Simulation summary

According to PET-OMat-S (machine-learned potential), CsCl-type TmCd (Pm-3m) has a volume of 25 Å³/atom. When it is measured, the volume is 24.21 Å³/atom (diffraction). At the DFT (LDA) level, rhombohedral As (under uniaxial strain of +2.4% in the [1-100] direction) shows a volume of 21 Å³/atom. In experiments on unstrained As (R-3m), the volume is 21.53 Å³/atom (diffraction). At the DFT (PBEsol) level, rock-salt CaTe (Fm-3m) shows a volume of 31 Å³/atom. In the lab, it shows a volume of 31.93 Å³/atom (diffraction). According to DFT (PBEsol), Cs5Sr2Bi3 (I4/mmm, #139) has a volume of 49 Å³/atom. According to SevenNet-0 (machine-learned potential), Nd2S3 (P-3m1) has a volume of 26 Å³/atom. According to DFT (PBEsol), RhNiAl2 (P4/mmm, #123) (-1.2% (001) biaxial strain) has a volume of 12 Å³/atom. At the PBE+U level, EuAl2Te4 (P4/nbm, #125) shows a volume of 34 Å³/atom. According to DFT (LDA), ZnO (P42/mnm) (at 1.5 GPa) has a volume of 12 Å³/atom. Experiment gives ZnO (P63mc) at ambient pressure a volume of 11.80 Å³/atom (diffraction). According to DFT (PBEsol), InCl (Cmcm, #63) (under uniaxial strain of -2.4% in the [010] direction) has a volume of 27 Å³/atom. Experiment gives unstrained InCl (P213) a volume of 29.56 Å³/atom (diffraction). According to DFT (PBEsol), Ga3Sb2As (P3m1, #156) has a volume of 27 Å³/atom. At the optB88-vdW level, YReFe2Si2 (Cmmm, #65) shows a volume of 15 Å³/atom. At the revPBE level, SnSi3 (P3m1, #156) (+1.6% (0001) biaxial strain) shows a volume of 25 Å³/atom.